Calculated properties

When ZrNb [P4/nmm, #129] is calculated with r²SCAN, the net magnetic moment is 0.00 μB/atom.

When the (0001) face of Ni3Ti-type TiPd₃ is calculated with r²SCAN (remark: on the second side of (0001), next to Pd and Ti), the energy of H2S's fragments side by side in r2SCAN is -1.95 eV.

When orthorhombic CrVO4 [Cmcm] is calculated with r2SCAN+U, Reuss's bound at 300 K, the Reuss bulk modulus at 300 K by r2SCAN+U is 101.2 GPa. Experiment gives it a bulk modulus of 63 GPa (CrVO4-type).

When ordered Cd₀.₅Zn₀.₅Te [I-42d, #122] (gap: HSE06, wavelength: 589, thickness: 500) is calculated with r2SCAN with independent particles and HSE06's gap, where absorption reaches 1 per μm, the photon energy at which absorption reaches 1 per μm is 1.83 eV.

When Hf3GeN [Cmcm] is calculated with r²SCAN, the net magnetic moment is 0.00 μB/atom.

When the (001) face of scheelite-type ZrGeO₄ is calculated with r²SCAN, the semilocal ionisation energy is 7.96 eV and the semilocal electron affinity is 3.39 eV.

When SrGeSe₂ [P2₁/c, #14] is calculated with r2SCAN+rVV10, the bulk modulus is 30 GPa.

When URu₂Zn [P4/mmm, #123] is calculated with GGA-PBEsol, the bulk modulus is 218 GPa.

When wurtzite ZnTe is calculated with HSE06, the theoretical band gap is 2.35 eV. When ZnTe (P63mc) is measured, the band gap is 2.3 eV (nanostructure, micro-photoluminescence of single nanowires at room temperature).

When PbMg8Hg8Cd15Se32 [P-4] is calculated with HSEsol, the theoretical band gap is 1.02 eV.

When cubic GeTe [Fm-3m, #225] is calculated with r2SCAN+rVV10, the formation energy is -0.02 eV/atom. Measurements on GeTe (R3m) find a formation enthalpy of -49.6 kJ/mol, or -0.257 eV per atom (at 298 K).

We ran r²SCAN on MnFeAl4 [P4/mmm] (no spin) and found that its shear modulus is 71 GPa and its Young's modulus is 186 GPa.

We ran an optimally tuned hybrid (PBE-based) on Ba₃Sr₄O₇ [Immm, #71] and found that its tuned share of exact exchange at short range is 25.2 % and its spread of the Wannier function that it's tuned on is 1.58 Å².

We ran r²SCAN on Zn3As2O6 [Pbam] and found that its volume is 15.7 Å³/atom. Measurements on Zn3As2O6 (Pbam) find a volume of 15.58 Å³/atom (diffraction).

We ran a search for surface states (r2SCAN+rVV10) on HgZn₂S₃ [Cc, #9] (remark: may differ on a face or cut of like energy) and found that its theoretical reach of empty surface states into the gap is 0.00 eV, its theoretical reach of filled surface states into the gap is 0.04 eV and its theoretical part of the gap that surface states fill is 0.04 eV.

When CdSb4Se7 [C2/m] is calculated with r2SCAN+rVV10, the bulk modulus is 34 GPa.

When Nb2Cr2C3 [Cmcm] is calculated with r2SCAN, harmonic, the lowest optical phonon at Γ (negative if imaginary) by r2SCAN is -33 cm⁻¹, the highest phonon at Γ without the LO shift by r2SCAN is 698 cm⁻¹, the lowest phonon among the waves that double the cell (negative if imaginary) by r2SCAN is -104 cm⁻¹, the most imaginary phonon (negative, or 0 if there is none) by r2SCAN is -104 cm⁻¹ and the top of the phonon spectrum by r2SCAN is 702 cm⁻¹.

When Li₅YS₄ [P2/m, #10] is calculated with r²SCAN, the bulk modulus is 49 GPa.

When ZnIrB₄C₁₆N₁₆ [C2/m, #12] is calculated with r2SCAN+rVV10, the shear modulus is 9 GPa and the Young's modulus is 23 GPa.

We ran HSE06 on Bi2AsS2 [P-1] and found that its theoretical least direct gap is 1.26 eV and its theoretical band gap with spin-orbit coupling is 0.47 eV.

We ran r²SCAN on the (001) surface of HfMoN [P4/nmm] and found that its surface energy is 1.57 J/m2.

When interstitial N in CrAl6 [Cmcm] is calculated with r²SCAN, the binding energy of one added N atom is 1.30 eV, the volume that one added N atom takes up is 10.4 Å³ and the change of the cell's net moment with one N atom added is 0.02 μB.

We ran r²SCAN on PtGe₂ [Pnnm, #58] and found that its net magnetic moment is 0.00 μB/atom.

We ran r²SCAN on Ti₃Fe₅P₄ [Pm, #6] and found that its net magnetic moment is 0.00 μB/atom.

When schmitterite (UTeO₅) is calculated with an optimally tuned hybrid with spin-orbit coupling, the theoretical band gap is 4.28 eV.

We ran r²SCAN on KOsO4 [I41/a] and found that its volume is 17.0 Å³/atom.

We ran r²SCAN on Fe₂CoAl [Immm, #71] and found that its bulk modulus is 158 GPa.

We ran r²SCAN on CoNb₄Se₈ [P6₃/mmc, #194] and found that its volume is 20.4 Å³/atom.

We ran r²SCAN on the (0001) face of TaNi₆Al [P6₃/mmc, #194] (spin-restricted) and found that its surface energy is 2.44 J/m2.

We ran r²SCAN on a dilute As solute in Ir16Si15As [Cm] and found that its heat of solution of the dopant is -0.06 eV, its heat of solution of the dopant at saturation is 0.54 eV, its change of volume by one atom of the dopant is 3.0 Å³ and its binding energy of the dopant with a vacancy is 0.32 eV.

When the (001) face of RbBiSiS₄ [P2₁/c, #14] is calculated with r²SCAN, the surface energy is 0.17 J/m2.

We ran r²SCAN on ZrFe6Al6 [Immm] and found that its formation energy is -0.35 eV/atom.